According to DFT-PBE, S$_4$Tm$_2$Zn (Pnma) has a lattice constant a of 13.394 Å, a lattice constant b of 7.799 Å and a lattice constant c of 6.292 Å. Experimentally, it has a = 13.308, b = 7.769, c = 6.285 Å (diffraction, on the paper's own axes). According to r2SCAN0, BIn$_2$O$_{12}$P$_3$ (P6$_3$/m) has a theoretical band gap of 7.45 eV. At the rVV10 level, BeI2 (I41/acd) shows a theoretical band gap of 3.77 eV. According to DFT-HSE06, ScNi2 (Fd-3m) has a lattice constant a of 6.879 Å. Experimentally, it has a = 6.906 Å (diffraction).